eulytine (bismuth orthosilicate)
functional: DFT (PBEsol)
second-order elastic constant C33: 141 GPa
second-order elastic constant C44: 50.4 GPa
second-order elastic constant C66: 50.4 GPa

bixbyite In2O3 (Ia-3)
functional: SCAN
second-order elastic constant C33: 259 GPa
second-order elastic constant C44: 70.7 GPa
second-order elastic constant C66: 70.7 GPa

K2Ca(CO3)2 (R-3m)
functional: revTPSS
second-order elastic constant C33: 43.3 GPa
second-order elastic constant C44: 13.8 GPa
second-order elastic constant C66: 40.0 GPa

YIG garnet
functional: r²SCAN+rVV10
second-order elastic constant C33: 273 GPa
second-order elastic constant C44: 74.5 GPa
second-order elastic constant C66: 74.5 GPa
experiment: C44 76.6 GPa (garnet, 298 K)

Be3Al2Si6O18 (P6/mcc)
functional: SCAN
second-order elastic constant C33: 293 GPa
second-order elastic constant C44: 68.3 GPa
second-order elastic constant C66: 89.9 GPa
experiment: C33 283.4 GPa (hexagonal, single crystal, 298 K), C44 66 GPa (beryl, single crystal, adiabatic), C66 91 GPa (beryl, single crystal, adiabatic)

cubanite (CuFe2S3) (Pnma, orthorhombic)
functional: HSE06+D3
remark: D3 may have made this false
second-order elastic constant C33: 106 GPa
second-order elastic constant C44: 22.0 GPa
second-order elastic constant C66: 17.4 GPa

alpha-LiAlSi2O6
functional: r²SCAN+D4
second-order elastic constant C33: 291 GPa
second-order elastic constant C44: 105 GPa
second-order elastic constant C66: 86.3 GPa

rutile nickel fluoride
functional: rev-vdW-DF2
second-order elastic constant C33: 207 GPa
second-order elastic constant C44: 39.3 GPa
second-order elastic constant C66: 93.4 GPa
experiment: C33 220.8 GPa (300 K, ultrasonic pulse superposition), C44 46.5 GPa (300 K, ultrasonic pulse superposition), C66 99.4 GPa (300 K, ultrasonic pulse superposition)

hauerite (manganese disulfide)
functional: r²SCANh
second-order elastic constant C33: 123 GPa
second-order elastic constant C44: 37.4 GPa
second-order elastic constant C66: 37.4 GPa

B2 cobalt aluminide (Pm-3m, cubic)
functional: optB88-vdW
second-order elastic constant C33: 303 GPa
second-order elastic constant C44: 136 GPa
second-order elastic constant C66: 136 GPa

spinel zinc ferrite
functional: DFT (PBE)
second-order elastic constant C33: 206 GPa
second-order elastic constant C44: 75.6 GPa
second-order elastic constant C66: 75.6 GPa
experiment: C44 75.9 GPa (single crystal, 0 K, ultrasound velocity)

211 MAX phase Ti2AlC
functional: SCAN
second-order elastic constant C33: 289 GPa
second-order elastic constant C44: 118 GPa
second-order elastic constant C66: 132 GPa

cubic BaZrO3 (Pm-3m)
functional: revPBE+D3
second-order elastic constant C33: 302 GPa
second-order elastic constant C44: 84.7 GPa
second-order elastic constant C66: 84.7 GPa

cubic SrF2 (Fm-3m)
functional: BLYP
second-order elastic constant C33: 113 GPa
second-order elastic constant C44: 27.1 GPa
second-order elastic constant C66: 27.1 GPa
experiment: C44 31.7 GPa

zinc-blende indium phosphide (F-43m, cubic)
functional: r²SCANh
second-order elastic constant C33: 102 GPa
second-order elastic constant C44: 47.9 GPa
second-order elastic constant C66: 47.9 GPa
experiment: C44 45.6 GPa

Cr3Si-type trimolybdenum silicide
functional: vdW-DF2
second-order elastic constant C33: 393 GPa
second-order elastic constant C44: 90.2 GPa
second-order elastic constant C66: 90.2 GPa
experiment: C44 130 GPa (single crystal, nanoindentation)

BeAlSiO4(OH) (P21/c)
functional: r²SCAN+D3
second-order elastic constant C33: 331 GPa
second-order elastic constant C44: 110 GPa
second-order elastic constant C66: 83.2 GPa

cubic platinum (Pt) (Fm-3m, cubic)
functional: optB86b-vdW
second-order elastic constant C33: 327 GPa
second-order elastic constant C44: 64.3 GPa
second-order elastic constant C66: 64.3 GPa
experiment: C44 76.5 GPa (single crystal, 300 K)

phenacite (beryllium silicate)
functional: HSEsol
second-order elastic constant C33: 411 GPa
second-order elastic constant C44: 90.8 GPa
second-order elastic constant C66: 97.2 GPa
experiment: C33 391 GPa (phenacite, single crystal, 298 K), C44 91.4 GPa (phenacite, single crystal, 298 K)

rhombohedral perovskite lanthanum aluminate
functional: r²SCAN+D3
second-order elastic constant C33: 418 GPa
second-order elastic constant C44: 127 GPa
second-order elastic constant C66: 111 GPa
experiment: C33 411 GPa (Brillouin scattering and ultrasound), C44 121 GPa (Brillouin scattering and ultrasound), C66 93 GPa (Brillouin scattering and ultrasound)

Eu (Im-3m)
functional: rev-vdW-DF2
second-order elastic constant C33: 20.5 GPa
second-order elastic constant C44: 19.4 GPa
second-order elastic constant C66: 19.4 GPa

NbSe3 (P21/m)
functional: DFT (PBE)
second-order elastic constant C33: 64.3 GPa
second-order elastic constant C44: 27.2 GPa
second-order elastic constant C66: 4.3 GPa

ε-cobalt monosilicide
functional: r²SCAN0
second-order elastic constant C33: 348 GPa
second-order elastic constant C44: 129 GPa
second-order elastic constant C66: 129 GPa
experiment: C44 118.5 GPa (single crystal, 6.5 K, sound velocities)

orthorhombic bismuth zinc oxyborate (Bi2ZnB2O7) (Pba2, orthorhombic)
functional: rVV10
second-order elastic constant C33: 170 GPa
second-order elastic constant C44: 54.8 GPa
second-order elastic constant C66: 44.4 GPa